Task: estimate the r2SCAN result for YMg8Ni4 (I4/mmm).
Answer: volume 17 A^3/atom

Task: estimate the r2SCAN result for W2CrAl (Immm).
Answer: volume 15 A^3/atom

Q: What does r2SCAN give for ScMn₃Rh₄ (Im3̄m)?
A: The volume is 14 A^3/atom.

Q: What does r2SCAN+rVV10 give for KCuHgS₂ (P2/c)?
A: The volume is 24 A^3/atom.

Q: What does r2SCAN+rVV10 give for PaSnI₆ (C2/m)?
A: The volume is 44 A^3/atom.

Task: estimate the r2SCAN result for Ti8ON3 (C2/m).
Answer: volume 12 A^3/atom

Task: estimate the r2SCAN result for ThZn₂ (P6/mmm).
Answer: volume 21 A^3/atom
Measurements on it find a volume of 21.71 Å³/atom (diffraction).

Q: What does r2SCAN give for Nb₆CrRu (I4/mmm)?
A: The volume is 17 A^3/atom.

Task: estimate the r2SCAN result for NdNiGa (Pnma).
Answer: volume 19 A^3/atom

Q: What does r2SCAN give for Sc₃Mg₄Pd₄ (Immm)?
A: The volume is 19 A^3/atom.

Q: What does r2SCAN+rVV10 give for RbPuGe₂Br₈ (P1̄)?
A: The volume is 35 A^3/atom.

Task: estimate the r2SCAN result for SrAg2GaGe (Imm2).
Answer: volume 22 A^3/atom

Task: estimate the r2SCAN result for Ca₃Au₂Ga₇ (R3̄m).
Answer: volume 20 A^3/atom

Q: What does r2SCAN give for SrPt4Si4 (I422)?
A: The volume is 18 A^3/atom.

Q: What does r2SCAN give for MgFe₃Rh₄ (R3̄m)?
A: The volume is 14 A^3/atom.

Q: What does r2SCAN+rVV10 give for KAuHfTe₃ (P2₁/m)?
A: The volume is 30 A^3/atom.

Q: What does r2SCAN+rVV10 give for Y4Bi2AsS (P2/m)?
A: The volume is 27 A^3/atom.

Task: estimate the r2SCAN+rVV10 result for CsNd2CuSe4 (Cmcm).
Answer: volume 29 A^3/atom

Task: estimate the r2SCAN result for SmYO₂S (P3m1).
Answer: volume 17 A^3/atom

Q: What does r2SCAN+rVV10 give for C₇H₆BNO₃ (P2₁/c)?
A: The volume is 9 A^3/atom.

Q: What does r2SCAN+rVV10 give for Rb₃AuO (P6₃/mmc)?
A: The volume is 32 A^3/atom.
Measurements on Rb3AuO (Pm-3m) find a volume of 33.29 Å³/atom (diffraction).

Q: What does r2SCAN+rVV10 give for TlAcSn₂Cl₈ (P1̄)?
A: The volume is 27 A^3/atom.

Q: What does r2SCAN give for beta-TiCu₄?
A: The volume is 12 A^3/atom.

Task: estimate the r2SCAN+rVV10 result for Na₃TbTm₂Te₆ (C2/m).
Answer: volume 31 A^3/atom

Q: What does r2SCAN give for BaBi₆O₄(AsO₄)₄ (P1̄)?
A: The volume is 15 A^3/atom.

Task: estimate the r2SCAN+rVV10 result for C₁₈H₁₄I₂N₂O₂ (P1̄).
Answer: volume 11 A^3/atom

Q: What does r2SCAN+rVV10 give for Ca₂LaUS₆ (R3)?
A: The volume is 26 A^3/atom.

Task: estimate the r2SCAN+rVV10 result for K₂CeUS₄ (P2/m).
Answer: volume 27 A^3/atom

Q: What does r2SCAN+rVV10 give for In₂SnI₈ (C2/m)?
A: The volume is 43 A^3/atom.

Task: estimate the r2SCAN+rVV10 result for Ta₄MoS₈ (P3̄m1).
Answer: volume 18 A^3/atom

Q: What does r2SCAN+rVV10 give for CsHI₄ (P1̄)?
A: The volume is 42 A^3/atom.

Task: estimate the r2SCAN result for Tl₂SrCr₂O₈ (R3̄m).
Answer: volume 16 A^3/atom